{"formula": "Au2BiInSn", "sg": "C2/m, monoclinic", "xc": "SOGGA", "formation energy per atom [eV per atom]": -0.1}
{"formula": "MgO5Sn2", "sg": "Cmc21, orthorhombic", "case": "neutral O monovacancy (site 4 of 5), 32-atom supercell", "xc": "HSE06", "theoretical widest gap in the density of states around EF [eV]": 1.940, "theoretical ε(lowest unoccupied) − ε(highest occupied) [eV]": 1.940}
{"formula": "CS2V2", "sg": "R-3m, rhombohedral", "case": "S-site Bi, 1/14 substitution", "xc": "vdW-DF3-opt1", "remark": "doubtful: it includes the strain energy of another functional's geometry", "substitution energy E_sub [eV]": 1.2}
{"formula": "HfMo14V", "sg": "Cmmm, orthorhombic", "case": "neutral Mo monovacancy (site 2 of 6), 32-atom supercell", "xc": "PBEsol", "near-Fermi-level density of states (DOS, window half-width ≈ 0.4 eV) [states/eV per atom]": 0.678}
{"formula": "S2Se6TaW3", "sg": "Pm, monoclinic", "case": "Se-site As (site 5 of 6), 1/12 substitution", "xc": "LDA", "near-Fermi-level density of states (DOS, window half-width ≈ 0.4 eV) [states/eV per atom]": 0.430}
{"formula": "chalcopyrite AgGaSe2", "sg": "I-42d, tetragonal", "xc": "HLE17", "theoretical widest gap in the density of states around EF [eV]": 1.192, "theoretical ε(lowest unoccupied) − ε(highest occupied) [eV]": 1.192, "expt.": "band gap 1.7 eV (optical absorption edge)"}
{"formula": "Se2Te2TiZr", "sg": "Pm, monoclinic", "xc": "r2SCAN+D3(BJ)", "formation energy per atom [eV per atom]": -1.2}
{"formula": "Sr2GaSbP", "sg": "P21/m", "case": "(100) surface, 13.9 Å film", "xc": "HSE06", "work function Φ [eV]": 2.9}